Simulation summary

crystal  space group  functional  remark  result  experimental value
La<sub>4</sub>CoRu  P2<sub>1</sub>/c  r2SCAN  -  DOS at the Fermi level 0.65 per eV per atom  -
TlCuMnTe<sub>2</sub>Se  P2<sub>1</sub>/m  r2SCAN+rVV10  -  bare plasma frequency ω<sub>pl</sub> 2.64 eV; √⟨v_F²⟩ 4.25 ×10⁵ m/s; electrical resistivity times electron MFP 32.3 ×10⁻¹⁶ Ω m²; lowest plasma frequency ω<sub>p</sub> 2.02 eV; maximum plasma energy ħω_p 3.43 eV; ρλ product along the best axis 20.2 ×10⁻¹⁶ Ω m²  -
ZrMoGa  Imma  r2SCAN  -  DOS at the Fermi level 0.73 per eV per atom  -
AgCu2TeS  P21/m  r2SCAN  -  single-crystal elastic constant C11 69.6 GPa; single-crystal elastic constant C12 40.9 GPa; single-crystal elastic constant C13 38.8 GPa; single-crystal elastic constant C22 74.8 GPa; single-crystal elastic constant C23 29.9 GPa; single-crystal elastic constant C33 73.2 GPa  -
MgGa<sub>2</sub>Te<sub>4</sub>  I-4  r2SCAN+rVV10  -  single-crystal elastic constant C11 46.2 GPa; single-crystal elastic constant C12 19.5 GPa; single-crystal elastic constant C13 27.7 GPa; single-crystal elastic constant C33 47.6 GPa; single-crystal elastic constant C44 26.2 GPa; single-crystal elastic constant C66 20.7 GPa  -
Pr(SO4)(OH)  P21/c  r2SCAN  -  V/N 11.7 Å^3/atom  volume = 11.59 Å³/atom (293 K, diffraction)
Ba<sub>8</sub>Pd<sub>2</sub>PtAu  P2/m  r2SCAN  -  single-crystal elastic constant C55 12.6 GPa; single-crystal elastic constant C66 9.5 GPa; single-crystal elastic constant C15 -0.4 GPa; single-crystal elastic constant C25 0.3 GPa; single-crystal elastic constant C35 -0.2 GPa; single-crystal elastic constant C46 0.6 GPa  -
CaAl<sub>11</sub>  I4<sub>1</sub>/amd  r2SCAN  metallic, and in good metals electrons carry most of the heat  Pugh's ratio B/G 3.30; longitudinal speed of sound 6.40 km/s; S-wave velocity V<sub>S</sub> 2.97 km/s; v<sub>m</sub> 3.35 km/s; θ<sub>D</sub> 379 K; minimal lattice thermal conductivity (k<sub>min</sub>) 1.0 W/m-K  -
ZrV4B2  Cmmm  r2SCAN  -  computed energy band gap 0.00 eV  -
Ba<sub>4</sub>AsS<sub>2</sub>  Cmcm  r2SCAN+rVV10  -  shear modulus of elasticity 18.1 GPa; elastic modulus (E) 46.1 GPa; Poisson coefficient 0.28; ρ 4.49 g/cm³; hydrostatic bulk modulus 34.1 GPa; universal elastic anisotropy index 0.61  -
Li2YBiTe4  P2/m  r2SCAN+rVV10  -  hole mass 14° off [10−1] 0.15 mₑ; hole mass 15° off [101] 0.62 mₑ; effective mass of holes in the b direction 0.79 mₑ  -
AgVS<sub>2</sub>  P-6m2  r2SCAN  -  electron occupation of the 4d subshell per silver atom 9.8; occupied Ag 4d band center relative to the valence band maximum -4.72 eV; electron occupation of the 3d subshell per vanadium atom 3.9; occupied V 3d band center relative to the valence band maximum -2.34 eV; electron occupation of the 3p subshell per sulfur atom 4.6; occupied S 3p band center relative to the valence band maximum -4.13 eV  -